Simulation summary

triclinic Sn3Ge3Cl16 (space group P1, No. 1), ε_[100] = +3%, uniaxial by r2SCAN+rVV10 => mean atomic volume 26.5 Å³/atom
Cr2Mn3Al (space group P4/mmm), +1.5% biaxial strain in the (100) plane by r2SCAN meta-GGA => mean atomic volume 11.4 Å³/atom
cubic KSbF6 (space group Fm-3m, No. 225), ε_[001] = +0.5%, uniaxial by DFT-LDA => computed E_g 5.78 eV
orthorhombic LiAgAl2Sn2Se8 (space group Imm2, No. 44), ε_[001] = +1.5%, uniaxial by r2SCAN meta-GGA => optical absorption threshold at 10 per micron 2.588 eV, R(589 nm) 25.26 %, real part of the complex refractive index at 589 nm 2.978, extinction coefficient at 589 nm 0.335, real part of the complex refractive index at 193 nm 1.938, extinction coefficient at 193 nm 2.297
rhombohedral LaPdCuZn (space group R3m, No. 160), (0001) biaxial strain, ε_∥ = -1.5%, ε_⊥ = 0 by PET-OMat-S (machine-learned potential) => total energy per atom referenced to zero strain 5.168 meV per atom, mean in-plane normal stress in the tension-positive convention -2.844 GPa
monoclinic Hf2SnO (space group Cc, No. 9) by DFT (PBEsol) (remark: doubtful: it relaxed to a cell whose proportions differ from the given one's by over 8%) => compression modulus 136 GPa
monoclinic MgHgTe2 (space group C2/c, No. 15) by DFT-LDA => computed direct gap E_g,dir 1.040 eV
tetragonal Co2MnGa (space group P4/mmm, No. 123), initialized in form 2 of P4/mmm by DFT (PBEsol) => mean atomic volume 11.2 Å³/atom
BaRuO3 (space group P21/m) by MACE-MPA-0 (machine-learned potential) => isotropic shear modulus μ (Hill approximation) 43.07 GPa, isotropic Young's modulus in the Voigt–Reuss–Hill (VRH) scheme 113.9 GPa, ν_VRH 0.322, longitudinal acoustic velocity (polycrystalline average) 5.079 km/s, isotropic aggregate V_S 2.603 km/s, Debye temperature from elastic constants 352.3 K
tetragonal Ba2CuFeO3S (space group P4/nmm, No. 129), -3.6% equibiaxial strain in (100) by DFT (PBEsol) => N(E) within ~0.4 eV of E_F 0.338 states/eV per atom, near-E_F spin polarization -60.88 %, largest atomic spin magnetic moment 3.519 Bohr magnetons, total energy per atom referenced to zero strain 21.04 meV per atom, mean in-plane normal stress in the tension-positive convention -6.131 GPa
orthorhombic Hf3NbO8 (space group Cmmm, No. 65), ε_[001] = +1%, uniaxial by HSE06 hybrid DFT (remark: doubtful: a missing or small moment may come from starting with too little spin, or none) => computed E_g 0.00 eV
trigonal W2V2S5Te3 (space group P3m1, No. 156), using the W2Mo2S5Te3 cell parameters by r2SCAN+D3(BJ) => computed E_g 0.00 eV
rhombohedral Ba3SiS4O (space group R3m, No. 160), at 1 GPa by DD-PBE0 => computed direct gap E_g,dir 4.504 eV
rhombohedral Mg4Zn3O7 (space group R-3m, No. 166), at 8 GPa by LAK => m_e* 0.39 m_e
trigonal PdNi3Au3In3 (space group P3m1, No. 156), -0.8% equibiaxial strain in (0001) by SOGGA11 => mean atomic volume 17.9 Å³/atom
orthorhombic CdZn4SeTe4 (space group Imm2, No. 44) by SG4 => computed direct gap E_g,dir 1.047 eV
FrCrF6 (space group R-3m), no spin by DFT (PBEsol) => E − E(FM start) 224.1 meV per Cr atom
Al6NP4As (space group P3m1) by MACE-MPA-0 (machine-learned potential) => lowest zone-center optical phonon frequency (negative if imaginary) 54.56 cm-1
Ti2FeF9 (space group P-3m1) by DFT-LDA => N(E) within ~0.4 eV of E_F 0.461 states/eV per atom, near-E_F spin polarization -81.11 %, largest atomic spin magnetic moment 3.610 Bohr magnetons
Ba3Sc2Cr2As2O5 (space group I4/mmm), -3% biaxial strain in the (100) plane, other dimensions held by r2SCAN meta-GGA => computed E_g 0.00 eV
rock-salt WC, using the TaC cell parameters by BLYP (remark: without LO-TO splitting) => top zone-centre optical mode 246 cm-1
monoclinic Al2TaNbO8 (space group Cm, No. 8) by SevenNet-0+D3(BJ) (machine-learned potential) => heat of formation -2.90 eV/atom
monoclinic C2H4N2NiS4 (space group P21/c, No. 14) by rVV10 => mean atomic volume 14.5 Å³/atom; vs experiment: volume = 14.79 Å³/atom (diffraction)
WRuCu (space group I4mm), +1% biaxial strain in the (110) plane by r2SCAN meta-GGA => ε_⊥ (normal to the (110) plane) -0.598 %
orthorhombic TiAlCr2N4 (space group Pmm2, No. 25), at 4.5 GPa by HSE06 hybrid DFT => largest atomic spin magnetic moment 2.712 Bohr magnetons
Ga4AlAsN6 (space group R3) by PET-OMat-S+D3(BJ) (machine-learned potential) => mean atomic volume 11.9 Å³/atom
rhombohedral FeCl2F6 (space group R-3, No. 148), using the OsCl2F6 cell parameters by r2SCAN+D3(BJ) => total magnetic moment per atom 0.22 μ_B/atom
La2Ir3CuIn4 (space group P-4m2) by DFT (PBEsol) (remark: without LO-TO splitting) => top zone-centre optical mode 208 cm-1
Cs2K2Mg4Sb3As (space group I4mm) by r2SCAN meta-GGA => mean atomic volume 33.6 Å³/atom
ClBr (space group P21/c) by rev-vdW-DF2 => computed E_g 1.08 eV
MnCo4Al2Ga (space group Pmmm) by DFT (PBEsol) => lowest zone-center optical phonon frequency (negative if imaginary) 104.5 cm-1
stannite-type CuMn2InSe4, ε_[110] = +0.5%, uniaxial by HSE06 hybrid DFT => total magnetic moment per atom 0.00 μ_B/atom